MgAu3 (Cmcm): theory against experiment

### Volume
| source | value | notes |
|---|---|---|
| r2SCAN | 17.25 Å³/atom | calculated |
| measured | 16.92 Å³/atom | diffraction |